We ran WC on TiTa2Mo [Immm] and found that its DOS within ~0.2 eV of E_F is 1.149 states/eV per atom and its mean magnitude of the group velocity on the Fermi surface is 3.884 10⁵ m/s. When orthorhombic PtCoRuNb [Pmmm, orthorhombic] (+3% biaxial strain in (001), no Poisson relaxation) is calculated with WC, the DOS within ~0.2 eV of E_F is 0.869 states/eV per atom and the mean magnitude of the group velocity on the Fermi surface is 3.297 10⁵ m/s. We ran DFT-PBEsol on tetragonal Zr2Si [P4/nmm, tetragonal] and found that its DOS within ~0.2 eV of E_F is 0.599 states/eV per atom. When tetragonal ordered PdS0.5Se0.5 [P-4m2, tetragonal] is calculated with PBEsol+SOC, the DOS within ~0.2 eV of E_F is 0.314 states/eV per atom. We ran optPBE-vdW on Ba5Si [P4/mmm] and found that its DOS within ~0.2 eV of E_F is 1.439 states/eV per atom. When rhombohedral Ta4Ge3P [R-3m, rhombohedral] is calculated with DFT (LDA), the DOS within ~0.2 eV of E_F is 0.388 states/eV per atom. We ran DFT-PBEsol on monoclinic InCuCoSb [P2/m, monoclinic] (keeping the CoAuInSb lattice) and found that its DOS within ~0.2 eV of E_F is 0.658 states/eV per atom. Experimentally, CdSe (P63mc) has a shear modulus of 15.29 GPa (polycrystal, 295 K, from pulse-echo speeds of sound) and a Young's modulus of 42 GPa. When hexagonal CdSe [P63/mmc, hexagonal] is calculated with optB88-vdW, the DOS within ~0.2 eV of E_F is 0.069 states/eV per atom, the Voigt–Reuss–Hill shear modulus is 13.44 GPa, the E_VRH is 37.61 GPa, the single-crystal elastic constant C11 is 82.44 GPa, the single-crystal elastic constant C12 is 53.32 GPa and the single-crystal elastic constant C13 is 45.09 GPa. When trigonal Co2Ag2In3Sb3 [P3m1, trigonal] (keeping the In3Cu2Co2Sb3 lattice) is calculated with SCAN, the DOS within ~0.2 eV of E_F is 0.426 states/eV per atom. When tetragonal AgErTe2 [P-421m, tetragonal] is calculated with DFT (r2SCAN), the DOS within ~0.2 eV of E_F is 1.063 states/eV per atom, the near-E_F spin polarization is -96.60 % and the maximum spin magnetic moment on a single atom is 2.894 μB. We ran DFT (r2SCAN) on rhombohedral AlFe4Hf3 [R-3m, rhombohedral] and found that its DOS within ~0.2 eV of E_F is 0.645 states/eV per atom. When orthorhombic Sb2Al3PAs4 [Imm2, orthorhombic] is calculated with TASK, the DOS within ~0.2 eV of E_F is 0.283 states/eV per atom.